hybrid DFT (HSE06) gives NbW(1 1 0) surface [Amm2, No. 38] (8.3 Å slab) a work function Φ of 3.88 eV.
r2SCAN+D3(BJ) gives a neutral F vacancy (site 2 of 6) in AuSb2F12 [P-1] (30-atom cell) (remark: doubtful: a label or description may not fit the structure that was computed) an average DOS within approximately ±0.4 eV of the Fermi level of 0.194 states/eV per atom.
DFT (PBEsol) gives the (010) surface of Zr2CoGe2 [C2/m] (7.9 Å film) a theoretical E_gap of 0.00 eV.
DFT (PBEsol) predicts that the (110) surface of CoPtZn2 [Fm-3m] (10.4 Å film) (remark: doubtful) has an average DOS within approximately ±0.2 eV of the Fermi level of 0.909 states/eV per atom, a spin polarization near E_F of -54.86 % and a maximum local spin moment of 1.185 μ_B.
MACE-MPA-0 (machine-learned potential) gives PtO2 [Pa-3, No. 205] an atomic volume of 10.4 A^3/atom.
EV93 predicts that a neutral fluorine interstitial (F(i)) in B2PSb [R3m, No. 160] (32 atoms per supercell) (remark: doubtful: the moment doesn't fit the electron count, so bands are partly filled on this k-mesh) has a theoretical gap between the highest occupied and lowest unoccupied levels of 0.000 eV.
DFT (r2SCAN) gives Cs2Ga2As2O(1 1 0) surface [C2/m, No. 12] (11.4 Å slab) a surface energy γ of 0.35 J/m2.
DFT (PBEsol) predicts that Ta2Mo3 [I4/mmm, No. 139] has an average DOS within approximately ±0.4 eV of the Fermi level of 0.546 states/eV per atom.
DFT (PBEsol) gives Tl2Cu2HfS4(0 1 0) surface [C2/m, No. 12] (7.4 Å slab) a theoretical E_g^dir of 1.465 eV.
When MnAuSb (F-43m) is measured, the volume is 21.58 Å³/atom (diffraction). BEEF-vdW predicts that C1b MnAuSb has an atomic volume of 23.1 A^3/atom.
rVV10 predicts that Al5BN6 [P-62m, No. 189] has an atomic volume of 12.6 A^3/atom.
HISS predicts that Ir4Pt4Cu5Ni [P1, No. 1] (remark: doubtful: it includes the strain energy of another functional's geometry) has an E_mix (ref. Ir2Pt2Cu3 and Ir2Pt2Ni3, both C2/m) of 60.73 meV atom⁻¹.
hybrid DFT (HSE06) predicts that a tellurium atom occupying an iodine lattice site (Te(I)) in a sheet of LaPtI (site fraction 1/8) (remark: doubtful) has a VBM depth below vacuum of 4.86 eV.
WC predicts that BaAu2Si(1 1 0) surface [I4_1/amd, No. 141] (3.8 Å slab) (remark: doubtful: it includes the strain energy of another functional's geometry) has a surface energy γ of 0.68 J/m2.
MGGAC gives Hf3C2Sn [P6_3/mmc, No. 194] an average DOS within approximately ±0.4 eV of the Fermi level of 0.241 states/eV per atom.
r2SCAN+rVV10 gives a neutral Ge vacancy (site 2 of 2) in SnGe2Te3 [P3m1] (24-atom cell) a theoretical largest gap near E_F of 0.522 eV and a theoretical gap between the highest occupied and lowest unoccupied levels of 0.000 eV.
hybrid DFT (HSE06) predicts that In substituting for Sc in delafossite ScCuO2 [R-3m] (14.3% In) has a cell length a of 3.236 Å, a unit-cell edge length c of 17.11 Å, a mean distance between the dopant and its 6 nearest neighbours of 2.175 Å and a relative change in mean atomic volume of 1.132 %.
HSEsol gives a sheet of AlGeTe3 an electron affinity (EA) of 3.92 eV.
DFT (r2SCAN) gives a cadmium atom occupying a palladium lattice site (Cd(Pd)) (site 4 of 4) in Pd9ZnBi2 [P4/mmm, No. 123] (with 5.56% cadmium) a cell length a of 4.053 Å, a unit-cell edge length c of 12.09 Å, a mean distance between the dopant and its 12 nearest neighbours of 2.891 Å and a relative change in mean atomic volume of 1.493 %.
PET-OMat-S (machine-learned potential) predicts that Cu2CdGeSSe3 [Cm, No. 8] (remark: without LO-TO splitting) has a highest phonon wavenumber at q = 0 (without LO–TO splitting) of 315 cm⁻¹.
Experimentally, Zr3N4 (cubic (c-Zr3N4), I-43d) has a band gap of 1.6 eV. hybrid DFT (HSE06) gives Zr3N4 [R-3m, No. 166] a theoretical largest gap near E_F of 1.974 eV and a theoretical gap between the highest occupied and lowest unoccupied levels of 1.974 eV.
PET-OMat-S (machine-learned potential) gives Pt3Pd2 [I4/mmm] an atomic volume of 15.4 A^3/atom.
PET-OMAD-S (machine-learned potential) gives Bi substituting for Ge (4-fold site) in Ba2AuIn4Ge3 [C222] (1 in 9) a substitution energy E_sub of 0.11 eV.
DFT (PBEsol) predicts that RbHg2InTe4 [I222, No. 23] has a hole conductivity effective mass (directional harmonic mean) of 0.875 mₑ, a shear modulus (VRH average) of 7.65 GPa, a Hill-averaged Young's modulus of 19.58 GPa, a ν_H of 0.280 and a polycrystalline P-wave velocity of 2.006 km/s.
AM05 gives an arsenic atom occupying a germanium lattice site (As(Ge)) in a sheet of GeSbTe3 (with 25% arsenic) (remark: doubtful) an average DOS within approximately ±0.4 eV of the Fermi level of 0.473 states/eV per atom.
hybrid DFT (HSE06) predicts that a fluorine atom occupying a carbon lattice site (F(C)) in Mo2GaC [R3m, No. 160] (site fraction 1/7) has an average DOS within approximately ±0.4 eV of the Fermi level of 0.395 states/eV per atom.
DFT (PBEsol) gives a neutral fluorine interstitial (F(i)) in Al5NAs4 [Cm, No. 8] (30 atoms per supercell) a theoretical largest gap near E_F of 0.941 eV and a theoretical gap between the highest occupied and lowest unoccupied levels of 0.000 eV.
DFT (r2SCAN) predicts that a neutral arsenic-site vacancy (V(As)) (site 1 of 2) in ordered Sc2AsSe0.5S0.5 [P2/m, No. 10] (32 atoms per supercell) has an average DOS within approximately ±0.4 eV of the Fermi level of 0.442 states/eV per atom.
OFR2 gives neutral aluminum on the iridium site (Al(Ir)) in Ir2RhAl3 [P4/mmm, No. 123] (24 atoms per supercell) an average DOS within approximately ±0.4 eV of the Fermi level of 0.343 states/eV per atom.
hybrid DFT (HSE06) predicts that a (100) thin film of BaSr8Ca4 (slab thickness of about 7 Å, surface indexed in the ordered cell) has a work function Φ of 2.62 eV.
DFT (r2SCAN) predicts that Y2C electride(10-11) surface (12.2 Å slab) has a surface energy γ of 1.25 J/m2.
DFT (PBEsol) gives a neutral vanadium-site vacancy (v(V)) in MgVSiO5 [Cc, No. 9] (32 atoms per supercell) a total magnetic moment per cell of 1 μ_B and a maximum local spin moment of 0.414 μ_B.